B20 MnSi in P213, -2.4% uniaxial strain along [110] by MACE-MPA-0 (machine-learned potential) => volume 11.6 Å3/atom [measured: unstrained MnSi (P213): volume = 11.82 Å³/atom (diffraction)]
Co-Pt-Cu compound Co5Pt2Cu in P3m1, +1.5% biaxial strain in the (0001) plane by EAM (force field) => volume 12.2 Å3/atom
hcp Co in P63/mmc, +1.6% biaxial strain in the (0001) plane by DFT (PBE) => volume 11.1 Å3/atom [measured: unstrained Co (P63/mmc): volume = 11.07 Å³/atom (diffraction)]
zinc-blende AlAs in F-43m, -3% biaxial strain in the (110) plane by GFN1-xTB (tight binding) => volume 21.0 Å3/atom [measured: unstrained AlAs (F-43m): volume = 22.67 Å³/atom (diffraction)]